{"formula": "Mo2CrNiN", "sg": "P4/mmm", "case": "lattice fixed to that of Mo2CrPtN", "xc": "MN15-L", "remark": "doubtful", "computed band gap [eV]": 0.00}
{"formula": "HfZr3Ti3Ga", "sg": "P3m1", "xc": "PBEsol", "computed band gap [eV]": 0.00}
{"formula": "ordered Rb0.5Na2.5As", "sg": "Immm", "xc": "r2SCAN", "computed band gap [eV]": 0.20}
{"formula": "CaRhF6", "sg": "R-3", "xc": "HSE06", "computed band gap [eV]": 2.21}
{"formula": "ScCo3B2", "sg": "P6/mmm", "case": "shear strain of +2.25% between the [11-20] and [0001] directions", "xc": "WC", "computed band gap [eV]": 0.00}
{"formula": "Sn2Zr2Se7Te", "sg": "Pm", "xc": "rev-vdW-DF2", "computed band gap [eV]": 0.00}
{"formula": "Ga4Al3NAs6", "sg": "R3m", "case": "lattice fixed to that of Ga4Al3NP6", "xc": "HSE06", "computed band gap [eV]": 0.69}
{"formula": "BaNiCu2", "sg": "R3m", "case": "+2% biaxial strain in the (0001) plane, other dimensions held", "xc": "HSE06", "computed band gap [eV]": 0.00}
{"formula": "CsRb2Ag3BiSb", "sg": "R3m", "xc": "optB88-vdW", "computed band gap [eV]": 1.12}
{"formula": "Cu2InAlS2Se2", "sg": "P1", "case": "at 1.5 GPa", "xc": "HSE06", "computed band gap [eV]": 1.85}
{"formula": "Rh4AuMg3", "sg": "P4/mmm", "xc": "r2SCAN", "computed band gap [eV]": 0.00}
{"formula": "BeFeSi", "sg": "I4mm", "xc": "PBEsol", "computed band gap [eV]": 0.28}
{"formula": "Na5LiSbAs", "sg": "R3m", "xc": "HSE06", "computed band gap [eV]": 0.52}
{"formula": "CrSeO6", "sg": "P4/mmm", "xc": "PBEsol", "computed band gap [eV]": 0.00}
{"formula": "C7H10Se5", "sg": "P1", "xc": "HSE06", "computed band gap [eV]": 2.37}
{"formula": "Rb2Cu2TiS4", "sg": "P4_2/mcm", "xc": "HSE06", "computed band gap [eV]": 2.66, "measured": "optical gap = 2.19 eV (at an unstated temperature, from optical measurements)"}